Computed values

## Au2In2Bi [P3m1]
revPBE results
remark: doubtful: it includes the strain energy of another functional's geometry
E_f: -0.13 eV per atom

## L12 ScPt3 [Pm-3m]
PBEsol results
E_f: -1.08 eV per atom
experimental value: formation enthalpy = -380 kJ/mol

## PbSi7C4Ge4 [P3m1]
PBE results
remark: doubtful: it includes the strain energy of another functional's geometry
E_f: 0.46 eV per atom

## WRu3O8 [Cmmm]
PBEsol results
E_f: -1.40 eV per atom

## SnAg [P63/mmc]
PET-OMAD-S (machine-learned potential) results
E_f: 0.01 eV per atom

## ZrCaP2 [R-3m]
PBE results
E_f: -1.31 eV per atom

## Ir5Y [P6/mmm]
r2SCAN results
E_f: -0.30 eV per atom

## CuAgCl2 [R-3m]
PBE results
E_f: -0.33 eV per atom

## Pr2V9Rh2Pd [Cmcm]
PBE results
E_f: -0.01 eV per atom

## SnP [P-3m1]
LDA results
E_f: 0.00 eV per atom

## Nb2NPO [P2/m]
PBEsol results
E_f: -1.08 eV per atom

## Sr2MnO4 [I4/mmm]
r2SCAN+rVV10 results
remark: doubtful: it includes the strain energy of another functional's geometry
E_f: -2.86 eV per atom